zinc indium aluminum oxide (ZnInAlO₄) (No. 63) by r²SCANh -> computed band gap 3.2 eV
Ag-Zn-Ga compound Ag₂ZnGa (No. 25) by DFT-r2SCAN -> energy of formation 0.0 eV per atom
AgMgGaTe3 (Cc), (111) surface by r²SCAN+rVV10 -> surface energy 0.5 J/m²
BaRhZn3 (Imma), (110) surface by r²SCAN+rVV10 -> surface energy 1.1 J/m²
rock-salt HfC (Fm-3m) by r²SCAN+rVV10 -> volume 12 Å³ per atom
niobium telluride (Nb₃Te₂) (No. 139) by rev-vdW-DF2 -> volume 22 Å³ per atom
Sr₃MgZr₄(AsO₄)₈ (No. 8) by DFT-PBEsol -> volume 15 Å³ per atom
CsTbZnSe3 (Cmcm) by DFT-HSE06 (remark: 4f moments left out) -> net moment 0.0 μB per atom
Cu₃Ga₃Te₄Se₂ (No. 5), neutral vacant Cu site (Va_Cu), μ_Cu at the Cu-rich limit by r²SCAN+rVV10 -> defect formation energy 0.1 eV
uranium hafnium zirconium carbide (UHfZr₂C₄) (No. 160) by DFT-r2SCAN -> energy of formation -0.8 eV per atom
hafnium niobium carbide (Hf₂Nb₂C₃) (No. 12) by DFT-r2SCAN -> shear modulus 146 GPa, Young's modulus 357 GPa
Ca-Au-Al compound CaAu₂Al₃ (No. 12) by DFT-r2SCAN -> density 7.37 g/cm³, energy above competing phases 22 meV/atom, cohesive energy 3.89 eV/atom, states at Fermi level 0.35 per eV per atom
mercury zinc selenide (HgZn₃Se₄) (No. 215) by DFT-r2SCAN -> binding energy of a hydrogen-like donor 8.8 meV, orbital radius of a hydrogen-like donor 67.3 Å, static permittivity that screens a point charge 12.2
yttrium tungsten nitride (YWN₂) (No. 12) by DFT-r2SCAN -> computed band gap 0.0 eV
15R-zinc monosulfide (No. 160) by DFT-r2SCAN -> shear modulus 35 GPa, Young's modulus 92 GPa [measured: ZnS (F-43m): shear modulus = 30.9 GPa (isotropic average of measured elastic constants); ZnS (phase not stated): Young's modulus = 74.5 GPa]
Ti6O2N3 (C2/m) by DFT-r2SCAN -> bulk modulus 231 GPa